PET-OMat-S (machine-learned potential) predicts that ZrGeSi (F222) has a mean atomic volume of 18 Å³ per atom.

DFT (LDA) predicts that monoclinic Cs₄Pb₄Br₁₁Cl (Pm) has a mean atomic volume of 34 Å³ per atom.

PBE+D3 predicts that 1T-SnSe2 (P-3m1) has a mean atomic volume of 27 Å³ per atom. In experiments on it, the volume is 25.73 Å³/atom (diffraction).

DFT-PBE gives monoclinic Mg₂SnSiN₄ (Pm) a mean atomic volume of 13 Å³ per atom.